Simulation summary

PBE+D3(BJ) run on SnSSe (C2/m) finished: cell volume per atom = 24.2 Å3/atom
PET-OMAD-S (machine-learned potential) run on ZrN (Immm) finished: cell volume per atom = 11.8 Å3/atom [observed: ZrN (Fm-3m): volume 11.99 Å³/atom (diffraction)]
r²SCAN run on SnGe (Iba2) finished: cell volume per atom = 26.3 Å3/atom
GGA-PBEsol run on CoCuSi4 (R-3m) finished: cell volume per atom = 13.4 Å3/atom
LDA run on Ti6C5N (C2/m) finished: cell volume per atom = 9.6 Å3/atom
PET-OMAD-S (machine-learned potential) run on InPbTe2 (R-3m) finished: cell volume per atom = 31.0 Å3/atom
GGA-PBE run on InAl2N3 (P3m1) finished: cell volume per atom = 12.4 Å3/atom
r²SCAN run on rock salt NaCl finished: cell volume per atom = 21.8 Å3/atom [observed: volume 21.99 Å³/atom (293 K, diffraction)]
GGA-PBEsol run on NbTiCN (I-4m2) finished: cell volume per atom = 10.2 Å3/atom
PBE+D3(BJ) run on CaCl2 (P-3m1) finished: cell volume per atom = 27.5 Å3/atom [observed: CaCl2 (Pnnm): volume 28.09 Å³/atom (diffraction)]
GGA-PBEsol run on Li4Ag8Zn3Ga (Pm-3m) finished: cell volume per atom = 15.0 Å3/atom
GGA-PBE run on NaGeTaO5 (C2/c) finished: cell volume per atom = 13.2 Å3/atom [observed: volume 12.84 Å³/atom (diffraction)]
PET-OMAD-S (machine-learned potential) run on Ba3SrCa2Mo2O12 (P-4m2) finished: cell volume per atom = 14.4 Å3/atom
r²SCAN run on YScO3 (P2_1/m) finished: cell volume per atom = 12.9 Å3/atom
MACE-MPA-0 (machine-learned potential) run on NaLiNb2O6 (R3) finished: cell volume per atom = 12.0 Å3/atom
GGA-PBEsol run on Ag2In2Te3Se (Fmm2) finished: cell volume per atom = 31.5 Å3/atom
r2SCAN+rVV10 run on AlBN2 (Amm2) finished: cell volume per atom = 10.6 Å3/atom
GGA-PBEsol run on α-Ga2O3 (R-3c) finished: cell volume per atom = 9.7 Å3/atom [observed: Ga2O3 (C2/m): volume 10.44 Å³/atom (273 K, diffraction)]
GGA-PBE run on WRuO4 (Cmmm) finished: cell volume per atom = 11.1 Å3/atom
PET-MAD-S 1.6 (machine-learned potential) run on Pt6STe5 (Cm) finished: cell volume per atom = 22.8 Å3/atom
GGA-PBEsol run on Al2InGa3Sb6 (C2) finished: cell volume per atom = 23.5 Å3/atom
PBE+D3(BJ) run on BiSbS3 (R3m) finished: cell volume per atom = 24.5 Å3/atom
GGA-PBEsol run on Zr2Ni2In (P4/mbm) finished: cell volume per atom = 16.7 Å3/atom
SevenNet-0+D3(BJ) (machine-learned potential) run on CSi2N4 (P2_1/m) finished: cell volume per atom = 9.1 Å3/atom